{"formula": "MgAl3B3O10", "sg": "P-1", "xc": "HSE06 hybrid DFT", "computed smallest direct gap [eV]": 8.40}
{"formula": "Bi2Mg7O10", "sg": "P21", "xc": "r²SCAN+U", "computed smallest direct gap [eV]": 1.79}
{"formula": "zirconium titanate", "sg": "C2/c", "xc": "HSE06 hybrid DFT", "computed smallest direct gap [eV]": 4.86, "expt.": "ZrTiO4 (alloy, Pbcn): band gap 3.65 eV (diffuse reflectance at room temperature)"}
{"formula": "cubic Hf3N4", "sg": "I-43d", "xc": "HSE06 hybrid DFT", "computed smallest direct gap [eV]": 1.95, "computed Eg^SOC [eV]": 1.83, "crystallographic density Dx [g/cc]": 13.08, "ΔE vs. competing phases [meV/atom]": 84, "expt.": "band gap 1.8 eV (at an unstated temperature, by x-ray absorption and emission), density 13.06 g/cm³ (cubic (c-Hf3N4))"}
{"formula": "NaTlF4", "sg": "P3", "xc": "HSE06 hybrid DFT", "computed smallest direct gap [eV]": 4.29, "computed Eg^SOC [eV]": 4.25}
{"formula": "sodium cuprate(III)", "sg": "C2/m", "xc": "HSE06 hybrid DFT", "computed smallest direct gap [eV]": 2.70, "crystallographic density Dx [g/cc]": 4.31, "ΔE vs. competing phases [meV/atom]": 36}
{"formula": "AgSbSe2", "sg": "Pnma", "xc": "HSE06 hybrid DFT", "computed smallest direct gap [eV]": 1.58}
{"formula": "AlGeTe", "sg": "P63mc", "xc": "HSE06 hybrid DFT", "computed smallest direct gap [eV]": 1.10, "computed Eg^SOC [eV]": 1.04}
{"formula": "Ca6HfO8", "sg": "Fm-3m", "xc": "HSE06 hybrid DFT", "computed smallest direct gap [eV]": 5.85, "crystallographic density Dx [g/cc]": 4.19, "ΔE vs. competing phases [meV/atom]": 3}
{"formula": "Li2FeO2", "sg": "Immm", "xc": "r²SCAN+U", "computed smallest direct gap [eV]": 2.27}
{"formula": "niobium(IV) fluoride", "sg": "I4/mmm", "xc": "HSE06 hybrid DFT", "computed smallest direct gap [eV]": 2.65, "computed Eg^SOC [eV]": 2.43}
{"formula": "Sc2Ti2O7", "sg": "Fd-3m", "xc": "HSE06 hybrid DFT", "computed smallest direct gap [eV]": 4.00}
{"formula": "CuMnVO4", "sg": "Cmcm", "xc": "r²SCAN+U", "computed smallest direct gap [eV]": 1.34}
{"formula": "Gd17BiO27", "sg": "P3", "xc": "HSE06 hybrid DFT", "computed smallest direct gap [eV]": 4.34}
{"formula": "Ca5Al4Ge4V2O24", "sg": "C2", "case": "no spin", "xc": "HSE06 hybrid DFT", "computed smallest direct gap [eV]": 4.25, "crystallographic density Dx [g/cc]": 3.85}
{"formula": "Ca2Co3O8", "sg": "R-3m", "xc": "r²SCAN+U", "computed smallest direct gap [eV]": 1.63}